Relaxed structures from a DFT study of interstitial B in GaN (P63mc)

They can include metastable forms, forms that only their symmetry keeps from distorting, and reference structures, such as a clean host or a free molecule. Many lattices were held, and may come from another functional.

A supercell with the defect (1 B, 36 Ga and 36 N atoms, charge +1), relaxed in r2SCAN:
73
Lattice="9.567 0 0 4.7835 8.2853 0 0 0 10.3854" pbc="T T T"
B 9.567 1.842 1.416
N 3.176 1.836 1.945
N 6.385 1.837 1.945
N 7.977 4.593 1.945
N 11.152 4.593 1.945
N 6.372 7.372 1.945
N 9.564 7.362 1.949
N 12.757 7.373 1.945
N 4.781 4.601 1.952
Ga 4.781 0.92 2.577
Ga 3.19 3.682 2.593
Ga 6.372 3.682 2.593
Ga 4.781 6.438 2.593
Ga 7.968 6.442 2.577
Ga 11.16 6.441 2.577
N 9.564 1.84 2.691
Ga 1.779 0.811 2.759
Ga 7.783 0.811 2.759
Ga 9.565 3.898 2.759
N 4.786 0.92 4.528
N 3.194 3.686 4.54
N 6.379 3.685 4.541
N 4.786 6.444 4.541
N 7.977 6.447 4.528
N 11.163 6.447 4.528
N 1.647 0.894 4.659
N 7.926 0.894 4.659
N 9.57 3.742 4.659
Ga 9.57 1.844 5.17
Ga 3.233 1.862 5.216
Ga 6.34 1.862 5.216
Ga 4.786 4.605 5.192
Ga 7.938 4.631 5.216
Ga 11.201 4.632 5.216
Ga 6.385 7.322 5.216
Ga 12.754 7.322 5.216
Ga 9.57 7.367 5.186
N 9.564 1.839 7.141
N 3.218 1.858 7.143
N 6.344 1.857 7.143
N 4.781 4.601 7.148
N 7.938 4.619 7.143
N 11.191 4.619 7.143
N 6.375 7.326 7.143
N 12.754 7.326 7.143
N 9.564 7.362 7.144
Ga 1.636 0.893 7.676
Ga 7.926 0.893 7.676
Ga 9.564 3.731 7.676
Ga 4.781 0.914 7.802
Ga 3.195 3.686 7.799
Ga 6.366 3.685 7.799
Ga 4.781 6.432 7.799
Ga 7.974 6.444 7.802
Ga 11.155 6.444 7.802
N 1.658 0.888 9.61
N 7.914 0.888 9.61
N 9.57 3.756 9.61
N 4.786 0.923 9.754
N 3.19 3.683 9.754
N 6.383 3.684 9.754
N 4.786 6.449 9.754
N 7.975 6.447 9.754
N 11.165 6.447 9.754
Ga 9.57 1.844 9.873
Ga 3.18 1.836 10.355
Ga 6.392 1.836 10.355
Ga 4.786 4.606 10.384
Ga 7.987 4.6 10.355
Ga 11.152 4.6 10.355
Ga 6.381 7.381 10.355
Ga 9.57 7.367 10.377
Ga 12.758 7.381 10.355

A supercell with the defect (1 B, 96 Ga and 96 N atoms, charge +1), relaxed in r2SCAN:
193
Lattice="12.756 0 0 6.378 11.047 0 0 0 15.5782" pbc="T T T"
B 12.757 1.841 1.419
N 6.377 1.848 1.946
N 9.56 7.36 1.947
N 15.951 7.36 1.946
N 3.184 1.836 1.952
N 9.571 1.836 1.951
N 4.776 4.599 1.954
N 7.978 4.599 1.954
N 11.167 4.602 1.952
N 14.343 4.601 1.952
N 6.377 7.371 1.954
N 12.755 7.363 1.953
N 7.974 10.131 1.953
N 11.159 10.127 1.953
N 14.352 10.127 1.953
N 17.538 10.132 1.952
Ga 4.806 0.92 2.592
Ga 7.949 0.921 2.592
Ga 3.189 3.682 2.607
Ga 6.377 3.687 2.593
Ga 9.565 3.683 2.607
Ga 4.787 6.441 2.594
Ga 7.968 6.441 2.594
Ga 11.149 6.464 2.592
Ga 14.361 6.463 2.592
Ga 6.378 9.204 2.607
Ga 9.578 9.185 2.592
Ga 12.756 9.206 2.593
Ga 15.933 9.186 2.592
N 12.756 1.842 2.694
Ga 1.788 0.807 2.767
Ga 10.968 0.808 2.766
Ga 12.755 3.906 2.766
N 4.788 0.923 4.548
N 7.97 0.923 4.548
N 6.379 3.683 4.547
N 4.784 6.445 4.547
N 7.973 6.445 4.547
N 11.159 6.448 4.548
N 14.354 6.448 4.548
N 9.569 9.202 4.548
N 12.757 9.207 4.546
N 15.945 9.202 4.548
N 3.186 3.681 4.562
N 9.571 3.681 4.562
N 6.379 9.21 4.562
N 1.644 0.893 4.667
N 11.113 0.893 4.666
N 12.757 3.74 4.667
Ga 6.379 1.844 5.193
Ga 12.757 1.842 5.196
Ga 3.226 1.853 5.246
Ga 9.531 1.853 5.246
Ga 4.79 4.607 5.193
Ga 7.967 4.607 5.193
Ga 11.134 4.629 5.246
Ga 14.379 4.63 5.246
Ga 6.379 7.358 5.193
Ga 9.566 7.364 5.194
Ga 12.757 7.368 5.192
Ga 15.948 7.364 5.194
Ga 7.982 10.09 5.246
Ga 11.165 10.126 5.192
Ga 14.349 10.126 5.191
Ga 17.532 10.09 5.246
N 6.377 1.842 7.145
N 4.788 4.605 7.144
N 7.967 4.605 7.144
N 6.377 7.358 7.144
N 9.565 7.363 7.145
N 12.755 7.365 7.144
N 15.946 7.363 7.145
N 11.162 10.125 7.144
N 14.349 10.125 7.143
N 3.201 1.846 7.181
N 9.554 1.846 7.181
N 12.755 1.841 7.156
N 11.15 4.61 7.181
N 14.361 4.61 7.181
N 7.973 10.112 7.181
N 17.538 10.112 7.181
Ga 1.596 0.919 7.79
Ga 4.794 0.914 7.796
Ga 7.961 0.914 7.796
Ga 11.159 0.919 7.79
Ga 3.203 3.69 7.802
Ga 6.377 3.683 7.791
Ga 9.552 3.69 7.802
Ga 12.755 3.684 7.791
Ga 4.783 6.443 7.791
Ga 7.971 6.443 7.791
Ga 11.16 6.456 7.797
Ga 14.351 6.456 7.796
Ga 6.377 9.189 7.802
Ga 9.577 9.199 7.797
Ga 12.755 9.205 7.788
Ga 15.934 9.198 7.796
N 1.6 0.918 9.746
N 4.794 0.915 9.744
N 7.963 0.915 9.743
N 11.157 0.918 9.746
N 3.201 3.689 9.743
N 6.379 3.683 9.746
N 9.557 3.689 9.743
N 12.757 3.688 9.746
N 4.784 6.445 9.746
N 7.974 6.445 9.746
N 11.163 6.456 9.744
N 14.351 6.456 9.744
N 6.379 9.194 9.743
N 9.578 9.201 9.744
N 12.757 9.206 9.743
N 15.935 9.201 9.743
Ga 3.205 1.847 10.358
Ga 6.379 1.843 10.388
Ga 9.552 1.847 10.358
Ga 12.757 1.842 10.361
Ga 4.79 4.607 10.389
Ga 7.968 4.607 10.389
Ga 11.15 4.614 10.358
Ga 14.364 4.614 10.358
Ga 6.379 7.359 10.39
Ga 9.567 7.365 10.388
Ga 12.757 7.369 10.387
Ga 15.947 7.365 10.388
Ga 7.976 10.111 10.357
Ga 11.166 10.125 10.387
Ga 14.348 10.125 10.387
Ga 17.537 10.111 10.357
N 6.377 1.843 12.343
N 12.755 1.84 12.331
N 3.215 1.853 12.305
N 9.539 1.853 12.305
N 4.786 4.604 12.345
N 7.968 4.604 12.345
N 11.136 4.62 12.305
N 14.373 4.619 12.305
N 6.377 7.36 12.345
N 9.564 7.363 12.343
N 12.755 7.365 12.343
N 15.946 7.363 12.343
N 7.975 10.096 12.304
N 11.161 10.126 12.343
N 14.349 10.126 12.343
N 17.536 10.096 12.304
Ga 1.641 0.892 12.863
Ga 11.113 0.892 12.863
Ga 12.755 3.737 12.863
Ga 4.788 0.92 12.975
Ga 7.966 0.921 12.975
Ga 3.19 3.683 12.967
Ga 6.377 3.684 12.982
Ga 9.563 3.683 12.967
Ga 4.784 6.443 12.982
Ga 7.97 6.443 12.982
Ga 11.158 6.448 12.975
Ga 14.353 6.448 12.975
Ga 6.377 9.202 12.966
Ga 9.569 9.2 12.975
Ga 12.755 9.206 12.981
Ga 15.942 9.2 12.975
N 1.658 0.884 14.801
N 11.101 0.885 14.801
N 12.756 3.755 14.801
N 4.786 0.923 14.936
N 7.972 0.923 14.936
N 3.182 3.679 14.934
N 6.379 3.685 14.939
N 9.574 3.679 14.934
N 4.786 6.444 14.939
N 7.971 6.444 14.939
N 11.16 6.445 14.936
N 14.353 6.445 14.936
N 6.379 9.214 14.934
N 9.567 9.205 14.936
N 12.757 9.207 14.938
N 15.946 9.205 14.936
Ga 12.758 1.842 15.067
Ga 9.576 1.834 15.55
Ga 3.182 1.834 15.55
Ga 6.379 1.845 15.566
Ga 4.781 4.602 15.573
Ga 7.976 4.602 15.573
Ga 11.172 4.601 15.551
Ga 14.34 4.601 15.551
Ga 6.379 7.368 15.573
Ga 9.565 7.364 15.566
Ga 12.757 7.366 15.57
Ga 15.948 7.364 15.566
Ga 7.976 10.137 15.551
Ga 11.162 10.127 15.57
Ga 14.351 10.127 15.57
Ga 17.538 10.138 15.55

A supercell with the defect (1 B, 36 Ga and 36 N atoms, charge +1), relaxed in HSE06 with r2SCAN's correction to the forces for the k-mesh:
73
Lattice="9.5511 0 0 4.7755 8.2715 0 0 0 10.3603" pbc="T T T"
B 9.551 1.84 1.415
N 3.171 1.833 1.942
N 6.375 1.833 1.942
N 4.773 4.593 1.949
N 7.964 4.585 1.942
N 11.133 4.586 1.942
N 9.548 7.35 1.945
N 6.362 7.36 1.942
N 12.735 7.36 1.942
Ga 4.773 0.918 2.57
Ga 3.185 3.676 2.587
Ga 6.362 3.676 2.586
Ga 4.773 6.428 2.587
Ga 7.955 6.431 2.57
Ga 11.142 6.431 2.57
N 9.548 1.835 2.687
Ga 1.78 0.807 2.751
Ga 7.766 0.807 2.752
Ga 9.549 3.895 2.751
N 4.778 0.92 4.518
N 3.189 3.68 4.531
N 6.368 3.68 4.531
N 4.779 6.434 4.531
N 7.964 6.437 4.518
N 11.144 6.437 4.518
N 1.644 0.893 4.646
N 7.913 0.893 4.647
N 9.554 3.735 4.647
Ga 9.554 1.84 5.156
Ga 3.226 1.859 5.203
Ga 6.329 1.859 5.203
Ga 4.778 4.598 5.179
Ga 7.926 4.623 5.203
Ga 11.182 4.623 5.203
Ga 6.374 7.311 5.203
Ga 12.733 7.311 5.203
Ga 9.554 7.355 5.172
N 9.549 1.836 7.127
N 3.213 1.854 7.126
N 6.333 1.854 7.126
N 4.773 4.593 7.132
N 7.925 4.611 7.125
N 11.172 4.611 7.125
N 6.365 7.314 7.126
N 9.549 7.35 7.128
N 12.732 7.314 7.126
Ga 1.635 0.891 7.658
Ga 7.911 0.891 7.658
Ga 9.549 3.727 7.657
Ga 4.773 0.913 7.782
Ga 3.19 3.679 7.778
Ga 6.356 3.679 7.779
Ga 4.773 6.422 7.779
Ga 7.96 6.433 7.782
Ga 11.137 6.433 7.782
N 1.654 0.887 9.589
N 7.902 0.887 9.589
N 9.554 3.748 9.588
N 4.778 0.922 9.731
N 3.185 3.677 9.731
N 6.372 3.678 9.731
N 4.778 6.438 9.731
N 7.962 6.436 9.731
N 11.146 6.436 9.731
Ga 9.553 1.841 9.84
Ga 3.174 1.833 10.329
Ga 6.381 1.833 10.329
Ga 7.974 4.592 10.329
Ga 11.133 4.591 10.329
Ga 6.37 7.369 10.329
Ga 12.736 7.369 10.329
Ga 4.778 4.598 10.358
Ga 9.553 7.355 10.35

A supercell with the defect (1 B, 36 Ga and 36 N atoms, charge +1), relaxed in PBEsol with r2SCAN's correction to the forces for the k-mesh:
73
Lattice="9.5416 0 0 4.7708 8.2633 0 0 0 10.3637" pbc="T T T"
Ga 4.773 4.593 -0.001
B 9.543 1.837 1.42
N 3.168 1.832 1.939
N 6.367 1.833 1.939
N 4.768 4.588 1.947
N 7.954 4.581 1.939
N 11.124 4.581 1.939
N 9.539 7.342 1.943
N 6.354 7.351 1.939
N 12.723 7.351 1.939
Ga 4.768 0.917 2.571
Ga 3.181 3.672 2.588
Ga 6.354 3.673 2.589
Ga 4.768 6.42 2.589
Ga 7.947 6.425 2.572
Ga 11.13 6.424 2.571
Ga 1.777 0.806 2.75
Ga 7.759 0.807 2.75
N 9.538 1.835 2.706
Ga 9.539 3.891 2.75
N 4.774 0.918 4.518
N 3.186 3.677 4.53
N 6.362 3.676 4.53
N 4.774 6.427 4.53
N 7.957 6.431 4.518
N 11.133 6.431 4.517
N 1.644 0.892 4.648
N 7.904 0.892 4.648
N 9.545 3.734 4.649
Ga 9.544 1.839 5.154
Ga 3.224 1.858 5.205
Ga 6.322 1.858 5.205
Ga 4.773 4.593 5.182
Ga 7.917 4.62 5.205
Ga 11.171 4.62 5.205
Ga 6.368 7.303 5.205
Ga 9.545 7.348 5.175
Ga 12.721 7.303 5.205
N 9.539 1.834 7.123
N 3.209 1.853 7.127
N 6.326 1.852 7.128
N 4.768 4.588 7.133
N 7.916 4.606 7.127
N 11.161 4.606 7.128
N 6.358 7.305 7.127
N 9.539 7.342 7.128
N 12.72 7.306 7.127
Ga 1.631 0.891 7.659
Ga 7.905 0.891 7.659
Ga 9.539 3.721 7.66
Ga 4.768 0.911 7.786
Ga 3.187 3.675 7.783
Ga 6.349 3.675 7.783
Ga 4.768 6.415 7.783
Ga 7.953 6.427 7.786
Ga 11.126 6.427 7.786
N 1.655 0.885 9.59
N 7.894 0.886 9.59
N 9.545 3.746 9.591
N 4.774 0.921 9.734
N 3.182 3.674 9.734
N 6.366 3.674 9.734
N 4.774 6.431 9.734
N 7.954 6.43 9.733
N 11.136 6.429 9.733
Ga 9.545 1.839 9.856
Ga 3.171 1.832 10.334
Ga 6.376 1.832 10.334
Ga 7.966 4.587 10.334
Ga 11.123 4.587 10.334
Ga 6.364 7.362 10.334
Ga 12.725 7.362 10.334
Ga 9.544 7.348 10.355
